HfGe2SiO8 [P3m1]
functional: AM05
CBM effective mass: 0.50 m0

CoO [P42/mmc]
functional: GGA-PBEsol
lowest Γ-point phonon frequency excluding acoustic modes (imaginary reported as negative): 198.8 cm⁻¹

post-perovskite sodium magnesium fluoride, relaxed from Cmcm
functional: HSE06@PBE
calculated E_g (direct): 9.181 eV

In2AlAs2Sb [Imm2], +2% uniaxial strain along [001]
functional: LDA
lattice parameter along the a axis: 4.242 angstrom
b-axis length: 4.272 angstrom
lattice parameter c: 18.49 angstrom
ρ_calc: 5.235 g/cc
average nearest-neighbor distance ⟨d_NN⟩: 2.585 angstrom
minimum first-shell coordination distance d_min of As: 2.503 angstrom

Al1 As1 In2 Sb2 [Imm2, orthorhombic], in the In2GaSb2As lattice
functional: HSE
calculated E_g (direct): 0.736 eV

Cl2 F1 Li3 [I4/mmm, tetragonal]
functional: PBE+D3(BJ)
remark: doubtful
directional harmonic mean hole mass ⟨1/m_h*⟩⁻¹: 1.063 m0

SiO2 [P6422], +4.5% biaxial strain in the (0001) plane, other dimensions held
functional: MS2
remark: doubtful
directional harmonic mean hole mass ⟨1/m_h*⟩⁻¹: 2.782 m0

C2 Cd2 Fe3 Ni3 [P4mm, tetragonal]
functional: GGA-PBE
remark: doubtful
net magnetization: 0.52 μ_B/atom

Ca1 Cl1 F1 [P4/nmm, tetragonal], +1.5% isotropic strain within the (001) plane
functional: GW (G₀W₀@PBE)
calculated energy band gap: 8.88 eV

Co2 Fe3 Ni7 [Amm2, orthorhombic], uniaxially strained by +2% along [001], zero transverse strain
functional: GGA-PBEsol
average nearest-neighbor distance ⟨d_NN⟩: 2.457 angstrom
minimum first-shell coordination distance d_min of Fe: 2.451 angstrom
d_max from Fe to its first coordination shell: 2.534 angstrom

zinc-blende AlP [F-43m]
functional: GGA-PBE
heat of formation: -0.64 eV/atom
expt.: formation enthalpy = -39.3 kcal/mol (298 K)

aluminum nitride (AlN)
functional: GGA-PBE
lattice parameter along the a axis: 3.136 angstrom
lattice parameter c: 5.028 angstrom
ρ_calc: 3.179 g/cc
average nearest-neighbor distance ⟨d_NN⟩: 1.906 angstrom
minimum first-shell coordination distance d_min of N: 1.906 angstrom
d_max from N to its first coordination shell: 1.918 angstrom
expt.: a = 3.11, c = 4.98 Å (wurtzite, 298 K, ultrafine powder, X-ray diffraction), density = 3.28 g/cm³ (substrate ceramic)

CsCl-type ruthenium monosilicide [Pm-3m, cubic], -4.5% strain applied along the [001] axis
functional: WC
remark: doubtful
N(E) within ~0.2 eV of E_F: 0.123 states/eV per atom

Au2 Cd1 Ge1 Pt2 [P-6m2, hexagonal], at 4.5 gigapascals
functional: PW91
N(E) within ~0.2 eV of E_F: 0.389 states/eV per atom

stannite copper cadmium tin sulfide
functional: r²SCAN
cell volume per atom: 21.2 Å³ per atom

Al1 In1 Sb2 [P-4m2, tetragonal], -2.25% biaxial strain parallel to (001), zero out-of-plane strain
functional: r²SCAN
calculated energy band gap: 0.97 eV

nickel (Ni)
functional: GGA-PBEsol
cell volume per atom: 10.4 Å³ per atom
expt.: volume = 10.94 Å³/atom (diffraction)

rock-salt indium nitride, +2.4% biaxial strain parallel to (001), zero out-of-plane strain
functional: GGA-PBEsol
average nearest-neighbor distance ⟨d_NN⟩: 2.320 angstrom
minimum first-shell coordination distance d_min of In: 2.320 angstrom
d_max from In to its first coordination shell: 2.376 angstrom

Hf3 S8 Ti1 [P2/m, monoclinic]
functional: PBE+D3(BJ)
minimum first-shell coordination distance d_min of Hf: 2.523 angstrom
d_max from Hf to its first coordination shell: 2.530 angstrom

Cd2 O1 Te1 [P3m1, trigonal], at 4 gigapascals
functional: GGA-PBE
cell volume per atom: 23.6 Å³ per atom

orthorhombic silicon diselenide [Ibam, orthorhombic]
functional: r²SCAN+rVV10
directional harmonic mean hole mass ⟨1/m_h*⟩⁻¹: 1.278 m0

Ta1 W2 [Fmmm, orthorhombic], +2.4% isotropic strain within the (001) plane
functional: GGA-PBE
d_max from W to its first coordination shell: 3.293 angstrom
ε_⊥ (normal to the (001) plane): -2.276 %

C15 YPt2
functional: WC
calculated energy band gap: 0.00 eV
expt.: band gap = 0 eV (C15, a metal, no gap)

InGa3Te4 [P3m1], +4.5% biaxial strain in the (0001) plane
functional: PBE+D3(BJ)
calculated energy band gap: 0.00 eV